[DFT-PBEsol] orthorhombic SrZrO3 (Pnma), +2.25% biaxial (001) strain at constant perpendicular cell length: calculated min. direct gap = 3.608 eV
[SevenNet-0 (machine-learned potential)] CuMnSb (I-4m2), +1% uniaxial strain along [110] (remark: doubtful): energy relative to the unstrained structure = 0.272 meV atom⁻¹, axial stress under uniaxial loading (tensile positive) = 0.469 GPa
[GW (G0W0 from PBE)] rhombohedral perovskite KNbO3, (0001) in-plane biaxial strain of +0.8%: calculated min. direct gap = 4.936 eV
[PET-OMAD-S (machine-learned potential)] Ba3ZrRu2O9 (P63/mmc), (0001) in-plane biaxial strain of -2.4%: energy relative to the unstrained structure = 12.67 meV atom⁻¹, average of the two in-plane principal stresses (tension taken as positive) = -6.418 GPa
[EAM (force field)] TiMoCu (F-43m) (remark: without LO-TO splitting): highest Γ-point phonon frequency = 223 cm-1
[PBEsol+D3(BJ)] α-NaH2N (Fddd), +1.5% uniaxial strain along [001]: V/N = 10.1 Å³ per atom [lab value: unstrained NaH2N (Fddd): volume = 11.79 Å³/atom (diffraction)]
[DFT-r2SCAN] cubic Cs3AlF6 (Fm-3m): V/N = 19.9 Å³ per atom [lab value: volume = 20.26 Å³/atom (diffraction)]
[PET-MAD-S 1.6 (machine-learned potential)] MoTi2NbN4 (P2/m): incompressibility = 281 GPa
[MACE-MPA-0 (machine-learned potential)] K4NCl (P-6m2) (remark: doubtful: it includes the strain energy of another functional's geometry): E_form = -0.25 eV atom⁻¹
[GFN1-xTB (tight binding)] ordered In0.5Ga0.5P (Cm), +0.75% [100] uniaxial strain: energy relative to the unstrained structure = 0.365 meV atom⁻¹, axial stress under uniaxial loading (tensile positive) = 0.660 GPa
[WC] ordered GaSe0.75S0.25, ultrathin sheet (remark: doubtful): EA = 3.87 eV
[DFT-r2SCAN] ZrSnGe4Si2O16 (Cm), -2.4% uniaxial deformation along [001], cell otherwise fixed: mean nearest-neighbour (NN) spacing = 1.842 angstrom, minimum first-shell coordination distance d_min of Zr = 1.999 angstrom, d_max from Zr to its first coordination shell = 2.097 angstrom